Calculations on HgCd2Se2S (Cmc21, no. 36) with r²SCAN+rVV10 yield a cell volume per atom of 27.4 Å³/atom.
With r²SCAN+U, we obtain for Mo2Si4O7(PO4)4 (P-1, no. 2) a cell volume per atom of 13.8 Å³/atom. In the lab, Mo2Si4O7(PO4)4 (P-1) shows a volume of 13.73 Å³/atom (diffraction).
With r2SCAN meta-GGA, we obtain for LiDyO2 (Pnma, no. 62) a cell volume per atom of 12.3 Å³/atom. In the lab, LiDyO2 (P21/c) shows a volume of 13.18 Å³/atom (diffraction).
Calculations on Ba3TiNb2O9 (P-3m1) with r²SCAN+U yield a cell volume per atom of 13.5 Å³/atom.
Calculations on ZrNBr (R-3m) with r²SCAN+rVV10 yield a cell volume per atom of 18.7 Å³/atom. In the lab, ZrNBr (Pmmn) shows a volume of 21.37 Å³/atom (diffraction).
Calculations on ordered Cd0.75Zn0.25O (P-43m, no. 215) with r2SCAN meta-GGA yield a cell volume per atom of 15.0 Å³/atom.
Calculations on BiGaGeO5 (C2/c, no. 15) with r2SCAN meta-GGA yield a cell volume per atom of 12.2 Å³/atom.
With r2SCAN meta-GGA, we obtain for La3ONSe2 (C2/m, no. 12) a cell volume per atom of 24.3 Å³/atom.
Calculations on LaPdO3 (Pnma, no. 62) with r2SCAN meta-GGA yield a cell volume per atom of 13.0 Å³/atom. In the lab, LaPdO3 (Pnma) shows a volume of 12.86 Å³/atom (diffraction).
Calculations on Cs2TlTaO4 (Imm2, no. 44) with r2SCAN meta-GGA yield a cell volume per atom of 24.5 Å³/atom.
With r²SCAN+rVV10, we obtain for ordered PtSe1.5S0.5 (P-3m1, no. 164) a cell volume per atom of 20.7 Å³/atom.
With r2SCAN meta-GGA, we obtain for CuAlCr4Se8 (F-43m) a cell volume per atom of 20.6 Å³/atom.
With r2SCAN meta-GGA, we obtain for GdBi4O8 (Cm) a cell volume per atom of 16.4 Å³/atom.
With r²SCAN+rVV10, we obtain for spinel Y2ZnSe4 a cell volume per atom of 26.5 Å³/atom.
Calculations on In6Se7 (P21/m, no. 11) with r²SCAN+rVV10 yield a cell volume per atom of 25.7 Å³/atom. In the lab, In6Se7 (P21) shows a volume of 25.55 Å³/atom (diffraction).
With r2SCAN meta-GGA, we obtain for Pb2O3 (R-3, no. 148) a cell volume per atom of 17.8 Å³/atom. When Pb2O3 (P21/c) is measured, the volume is 15.28 Å³/atom (diffraction).
Calculations on Mn3Si2Te6 (P-31c) with r²SCAN+rVV10 yield a cell volume per atom of 27.4 Å³/atom.
Calculations on CuIn3P2S2 (P-4m2) with r2SCAN meta-GGA yield a cell volume per atom of 23.5 Å³/atom.
Calculations on corkite (PbFe3(PO4)(SO4)(OH)6) with r²SCAN+U yield a cell volume per atom of 10.0 Å³/atom. Measurements on it find a volume of 9.90 Å³/atom (diffraction).
With r²SCAN+U, we obtain for Ba4NiSbO8 (Cmmm, no. 65) a cell volume per atom of 15.6 Å³/atom.
Calculations on Sc2In4O9 (P-3c1, no. 165) with r2SCAN meta-GGA yield a cell volume per atom of 12.4 Å³/atom.
With r2SCAN meta-GGA, we obtain for ZnGeF6 (R-3, no. 148) a cell volume per atom of 11.8 Å³/atom.
With r²SCAN+U, we obtain for Sr2Ni(SeO3)3 (P-1, no. 2) a cell volume per atom of 15.0 Å³/atom.
With r²SCAN+U, we obtain for orthorhombic perovskite TbCoO3 a cell volume per atom of 10.3 Å³/atom. As measured, it has a volume of 10.42 Å³/atom (diffraction).